Calculated properties

According to DFT (r2SCAN), Na2PtH6 in Fm-3m has an electron band mass of 0.43 mₑ.
At the DFT (PBEsol) level, ScFeC2 in P4/nmm shows a heat of formation of -0.3 eV atom⁻¹.
According to hybrid DFT (HSE06), PbHgBr3 in C2/m has a calculated minimum direct band gap of 2.61 eV.
According to r²SCAN+rVV10, Ba2Cu2ZrS5 in C2/m has a lowest optical phonon frequency at Γ of 59 cm^-1, a highest phonon frequency at Γ with the non-analytical term correction of 344 cm^-1 and a mean infrared-active phonon frequency of 90 cm^-1.
According to r²SCAN+rVV10, CdAl2SiAs4 in I-42m has a lowest optical phonon frequency at Γ of 70 cm^-1 and a highest phonon frequency at Γ with the non-analytical term correction of 411 cm^-1.
At the r²SCAN with spin-orbit coupling, by independent particles and with the shift to HSE06's gap, at long wavelengths level, ordered K0.5Na0.5SbS2 in C2 (gap: HSE06, wavelength: 589, thickness: 500) shows a long-wavelength refractive index (IPA + SOC) of 2.55 and a static-limit birefringence Δn(0) at the independent-particle level (SOC included) of 0.527.
In the lab, TiO2 (I41/amd) shows a refractive index of 2.52 (anatase, mean index) and a size of the birefringence of 0.0732 (anatase, at 589 nm, 298 K). At the r²SCAN, of the electrons alone, at long wavelengths level, anatase TiO2 in I41/amd shows a refractive index n of 2.452 and a birefringence of 0.090.
According to r²SCAN+rVV10, ReO2F in P4/mmm has a lowest plasma energy ħω_p over all polarisations of 1.66 eV, a solar-weighted absorptance of a planar surface of 34 %, a plasmonic quality factor −ε1/ε2 at 633 nm of 9.12, a 633 nm reflectivity of 66 %, a visible light transmittance of a film 10 nm thick of 86 % and a reflectance contrast between polarisations at 633 nm of 91 points.
According to DFT (r2SCAN), BaMg2In2 in I4/mmm has a calculated energy gap of 0.0 eV.
According to optB86b-vdW, Ge3As2Te6 in R-3m has a V/N of 27 Å3/atom.
At the DFT (r2SCAN) level, Li2Zn3H in P-3m1 shows a heat of formation of -0.2 eV atom⁻¹.
According to DFT (r2SCAN), Cs3HgCl5 in I4/mcm has a theoretical density of 3.95 g/cm3, an energy above the convex hull of competing phases of 6 meV atom⁻¹ and an atomization energy per atom of 2.81 eV atom⁻¹.
At the r²SCAN+rVV10 level, LuIn4P5S20 in C2 shows a minimum principal converse piezoelectric coefficient d with the field along the polar axis of -9.2 pC/N, a maximum thickness-shear mode (TSM) coupling k² of 5.0 %, a highest e31,f of a substrate-clamped film of 0.50 C/m2 and a highest thin-film figure of merit for energy harvesting (e31,f²/ε) of 2.6 GPa.
According to hybrid DFT (HSE06), KScO2 in R-3m (remark: without LO-TO splitting) has a top zone-centre optical mode of 537 cm^-1.
At the r²SCAN, of the electrons alone, at long wavelengths level, LiBeBr3 in C2/m shows a birefringence of 0.031 and a refractive index n of 1.819.
At the DFT (r2SCAN) level, BaAuSn3 in I4mm shows an electron-phonon resistivity at 300 K of 20 micro-ohm cm.
At the r²SCAN+rVV10 with independent particles and r²SCAN+rVV10's gap, where absorption reaches 1 per μm level, Na3OBr in Pm-3m shows an E(α = 1 μm⁻¹) of 2.63 eV.
According to DFT (r2SCAN), KOCN (potassium cyanate) in Ima2 has a static dielectric constant of 5.
According to DFT (r2SCAN), NaAlO2 (sodium aluminate) in I-42d has an optical dielectric constant of 2.52, a lowest optical phonon frequency at Γ of 142 cm^-1 and a highest phonon frequency at Γ with the non-analytical term correction of 917 cm^-1.
At the PBEsol, fully quasi-harmonic level, Zr3Ir3BeP2 in P-62m shows a mean linear thermal expansion coefficient at room temperature (full QHA, PBEsol) of 7.3 ppm/°C.
Experiment gives AgInS2 (I-42d) a volume of 24.16 Å³/atom (diffraction). According to hybrid DFT (HSE06), chalcopyrite silver indium sulfide has a V/N of 25 Å3/atom.
According to DFT (r2SCAN), NaPb2 in P6/mmm has a magnetic moment of 0.0 Bohr magnetons per atom.
At the r²SCAN+rVV10 level, K3SnS3 in C2/m shows a theoretical density of 2.61 g/cm3, an energy above the convex hull of competing phases of 17 meV atom⁻¹ and an atomization energy per atom of 3.41 eV atom⁻¹.
According to DFT (r2SCAN), ZnSb2O6 (zinc antimonate) in P4_2/mnm has a heat of formation of -1.6 eV atom⁻¹.